First-principles data

crystal & symmetry & system & method & result & lab value \\
\hline
TaCoCuAl & P4mm & - & PBEsol & density of states within about 0.2 eV of the Fermi level 0.609 states/eV per atom; mean Fermi velocity 3.647 10⁵ m/s; shear modulus (Hill average) 86.69 GPa; Young's modulus (Hill average) 225.5 GPa; elastic constant C11 269.6 GPa; elastic constant C12 153.1 GPa & - \\
β-Sn & - & at 2 GPa & LDA & density of states within about 0.2 eV of the Fermi level 0.457 states/eV per atom; mean Fermi velocity 13.06 10⁵ m/s & - \\
NbRuRhAl & P4mm & - & PBEsol & density of states within about 0.2 eV of the Fermi level 0.638 states/eV per atom; mean Fermi velocity 4.139 10⁵ m/s; shear modulus (Hill average) 93.32 GPa; Young's modulus (Hill average) 246.5 GPa; elastic constant C11 337.7 GPa; elastic constant C12 152.8 GPa & - \\
fluorite-type LaH2 & Fm-3m & - & PBEsol & density of states within about 0.2 eV of the Fermi level 0.319 states/eV per atom; mean Fermi velocity 5.061 10⁵ m/s; Drude plasma energy (mean over directions) 3.939 eV; resistivity times mean free path, ρλ (mean over directions) 16.77 10⁻¹⁶ Ω m² & LaH2 (Fm-3m): plasma energy = 3.88 eV (film, ellipsometry) \\